Compound; Symmetry; System; experiment; Functional; Remark; Result
Cu2SiTe2Se; Cmc21; -; -; HSE06; -; "hole Fermi surface complexity factor (HSE06) 1.5; minimum effective mass of holes over all directions at the HSE06 level 0.57 m_e; m_h* in the heaviest direction (HSE06) 1.11 m_e; smallest HSE06-calculated vertical energy distance from the hole band to the next band near the VB edge 0.05 eV; assured p-type complexity factor at the HSE06 level 1.2; assured hole density-of-states effective mass (HSE06) 0.81 m_e"
SrSc2O; R-3m; -; -; HSE06; -; calculated band gap 0.00 eV
orthorhombic BaBr2; Pnma; -; volume 33.90 Å³/atom (diffraction); r2SCAN; -; volume 34.5 Å³ per atom
Hf5BSb3; P63/mcm; (10-10)-oriented surface; -; BEEF-vdW, on RPBE's structures; -; E_ads(O) from BEEF-vdW -2.92 eV
Ca3Al2P4; C2/c; -; -; derived from a search for surface states (r²SCAN); -; surface-to-bulk band gap ratio (semilocal DFT) 100 %
Fe3NiN; Pm-3m; -; -; r2SCAN; -; "G 58 GPa; modulus of elasticity 158 GPa"
Ca23BiGe4O32; Amm2; -; -; HSE06; -; calculated band gap 0.86 eV
NdMn4Al8; I4/mmm; -; -; r2SCAN; -; volume 15.9 Å³ per atom
Ti4TaIr; C2/m; (1 0 -1)-oriented surface; -; r2SCAN; -; work function Φ 3.50 eV
α-BaCaAlF7; -; -; -; HSE06; -; calculated band gap 9.61 eV
Hf2VTe2; I4/mmm; -; -; r²SCAN+rVV10; -; B_0 53 GPa
InAl4Sb5; I-4; -; -; r2SCAN; -; volume 30.5 Å³ per atom
Be15SnTe8S8; C2; -; -; r²SCANh; -; "calculated band gap in the presence of spin-orbit coupling 1.56 eV; ρ 4.20 g cm⁻³; ΔE vs. competing phases 146 meV per atom"
La4Ti5Te3O24; P1; -; -; r2SCAN; -; net spin moment 0.00 μB/atom
Bi24TaAs7S48; P1; -; -; r²SCAN+rVV10; -; net spin moment 0.00 μB/atom
TiNb31N32; Pm-3m; -; -; r2SCAN; -; E_form -1.14 eV/atom
InSeS; P21/c; -; -; rev-vdW-DF2; -; E_form -0.39 eV/atom
YRhO3; Pnma; (1 0 2)-oriented surface; -; r2SCAN; -; γ_surf 2.00 J/m^2
Ca3PbTi8F40; Cm; (1 1 1)-oriented surface; -; r2SCAN; -; γ_surf 0.18 J/m^2
WIr2Zn; P4/mmm; -; -; r2SCAN; -; net spin moment 0.00 μB/atom
ScNi4P3; Amm2; -; -; r2SCAN; -; E_form -0.77 eV/atom
Y31MoAg32; Im-3m; -; -; r2SCAN; -; calculated band gap 0.00 eV
rhombohedral bismuth iron oxide; -; -; "ordered moment 3.9 μB (for Fe, give or take 0.2, including the spin that spreads onto neighbouring oxygen, at 5 K, by inelastic neutron scattering, on a single crystal); BiFeO3 (rhombohedral R3c): saturation magnetisation 0.0149 T (film, 298 K, weak ferromagnetism, maximum field 30 kOe, substrate contribution subtracted, magnetic hysteresis loop)"; r²SCAN+U; -; "maximum atomic magnetic moment μ_max 3.90 μ_B; μ_0M_s 0.00 T; lowest energy among non-FM spin configurations, referenced to FM -210 meV per magnetic atom"
Co4Pd3; I4/mmm; (0 0 1)-oriented surface; -; r2SCAN; -; work function Φ 4.82 eV
Tb2SeS; R3m; (01-12)-oriented surface; -; r2SCAN; on the Tb side of (01−12), with the saddle 0.47 eV below the gas; activation barrier E_a for dissociative adsorption of NH3(g) calculated with the r2SCAN functional 0.00 eV
Sc3GeSe2; Immm; (1 0 5)-oriented surface; -; r²SCAN+rVV10; -; work function Φ 3.32 eV
ScPt3; Amm2; treated as non-magnetic; -; r2SCAN; -; "ρ 16.47 g cm⁻³; cohesive energy E_c 6.29 eV/atom; density of states at the Fermi energy 0.732 per eV per atom"
Cs2HgTe; Fm-3m; neutral Hg vacancy; -; r²SCAN+rVV10; -; M_tot(with vacancy) − M_tot(pristine) 0.00 μ_B
AuCu3-type MgPd3; -; -; -; r2SCAN; -; "G 41 GPa; modulus of elasticity 113 GPa"
BaLaCuS3; Pnma; (1 0 0)-oriented surface; -; HSE06, as a correction to r²SCAN+rVV10; about 0.5 eV more on a face of like energy; "HSE06 ionization potential 4.85 eV; HSE06 electron affinity of the most stable surface 2.95 eV"
orthorhombic bismuth chromite; -; -; -; r²SCAN+U; -; "G 88 GPa; modulus of elasticity 228 GPa"
YGaS3; Ama2; (010) surface; -; r²SCAN+rVV10; -; γ_surf 0.09 J/m^2